Simulation summary

formula; space group; theory; average volume per atom [Å^3/atom]; lab value
Ge2SiAs3; C2/m, No. 12; r2SCAN+rVV10; 23.4; -
filled skutterudite CaRu4P12; -; r2SCAN; 15.4; -
Rb3SI; Pnma, No. 62; r2SCAN+rVV10; 42.0; -
Rb2Cu2US4; C2/m, No. 12; r2SCAN; 23.6; -
Rb3Mg2NpSe6; C2/m; r2SCAN+rVV10; 28.1; -
celsian (BaAl2Si2O8); -; r2SCAN; 14.2; BaAl2Si2O8 (P21/c): volume 14.35 Å³/atom (diffraction)
NbV2Sn; P4/mmm; r2SCAN; 16.6; -
PdCu5; Amm2; r2SCAN; 12.1; -
CsCoTiSe3; P2_1/m, No. 11; r2SCAN+rVV10; 25.3; -
Cs3Cu8Se6; C2/m, No. 12; r2SCAN; 22.5; volume 22.98 Å³/atom (diffraction)
Ta2V3Mn; R-3m, No. 166; r2SCAN; 14.4; -
C12H14ClN4O7Re; P-1, No. 2; r2SCAN+rVV10; 10.5; -
Y5PtAg2; Pbam, No. 55; r2SCAN; 25.8; -
Tl3Ce2BiS6; C2/m, No. 12; r2SCAN+rVV10; 27.7; -
Ti4TaIr5; P4/mmm; r2SCAN; 15.1; -
Y2ScZnN; P4/mmm, No. 123; r2SCAN; 20.1; -
Sc8C3P2; C2/m, No. 12; r2SCAN; 18.6; -
hexagonal Mn5Si3; -; r2SCAN; 12.7; volume 12.38 Å³/atom (diffraction)
MnFe14Al; Cmmm, No. 65; r2SCAN; 11.9; -
CuNiP2O7; C2, No. 5; r2SCAN+U; 10.6; -
MnVCl4; Imma, No. 74; r2SCAN+U; 23.2; -
CaNd2Po4; P2/m; r2SCAN+rVV10; 38.3; -
Lu2Cu(SO4)2(TeO3)2; P-1, No. 2; r2SCAN; 14.1; volume 13.99 Å³/atom (298 K, diffraction)
C24H38N2O4; P-1; r2SCAN+rVV10; 8.2; -